Computed values

Formula & Space group & System & Method & Remark & Result & lab value \\
\hline
Cu$_{6}$Ir & C2/m & - & GGA-PBEsol & - & computed band gap E$_{g}$ 0.00 eV & - \\
ordered In$_{0.5}$Al$_{0.25}$Ga$_{0.25}$S & P1 & - & PET-OMAD-S (machine-learned potential) & - & arithmetic mean of the Voigt and Reuss shear moduli 15.00 GPa; aggregate Young's modulus Y (VRH) 36.92 GPa; ν (Hill average) 0.231; polycrystalline longitudinal sound velocity 3.271 km s⁻¹; transverse elastic wave velocity in the polycrystal 1.936 km s⁻¹; θ$_{D}$ from the mean sound velocity 222.6 K & - \\
Pb$_{3}$Ge$_{2}$Sn & I-4m2 & biaxially strained by -2.25% in the (001) plane & r²SCAN & - & lattice parameter a 4.423 angstrom; mass per unit volume 7.326 g/cm³; average nearest-neighbor distance ⟨d$_{NN}$⟩ 2.753 angstrom; shortest Ge nearest-neighbour distance 2.687 angstrom; d$_{max}$ from Ge to its first coordination shell 2.743 angstrom; ε$_{⊥}$ (normal to the (001) plane) 3.070 % & - \\
ordered Hf$_{0.75}$Ti$_{0.25}$RhSi & Cc & - & HSE06 & doubtful: it includes the strain energy of another functional's geometry & formation energy from the elements -1.20 eV/atom & - \\
MgNa$_{2}$H$_{4}$ & I4/mmm & - & MACE-MPA-0 (machine-learned potential) & - & bulk modulus B 39 GPa & - \\
ordered Zn$_{2}$Sn$_{0.5}$Si$_{0.5}$O$_{4}$ & P3m1 & - & DD-RSH-CAM & - & computed smallest valence-to-conduction band gap at the same k-point 4.535 eV & - \\
Tl$_{2}$Te & P-3m1 & biaxially strained by +3% in the (0001) plane & MACE-MPA-0 (machine-learned potential) & - & atomic volume 39.0 Å3/atom & unstrained Tl2Te (C2/c): volume = 32.68 Å³/atom (293 K, diffraction) \\
ScGa$_{2}$B$_{3}$N$_{6}$ & P-62m & constrained to the Ga$_{2}$AlB$_{3}$N$_{6}$ lattice & SOGGA & - & computed band gap E$_{g}$ 0.59 eV & - \\
ordered In$_{0.6}$Al$_{0.4}$Sb$_{0.8}$As$_{0.2}$ & Imm2 & - & r²SCAN & - & bulk modulus B 51 GPa & - \\
ordered RuMoSi$_{1.5}$Ge$_{0.5}$ & P4mm & - & PET-OMat-S (machine-learned potential) & - & min. optical phonon freq. at Γ (imag. as negative) 58.10 1/cm & - \\
NaFeCr2O8 & C2/m & - & SevenNet-l3i5 (machine-learned potential) & - & atomic volume 14.3 Å3/atom & - \\
Sn$_{2}$Mo$_{15}$Se$_{19}$ & R-3c & biaxially strained by -2% in the (0001) plane & r²SCAN & - & computed band gap E$_{g}$ 0.00 eV & - \\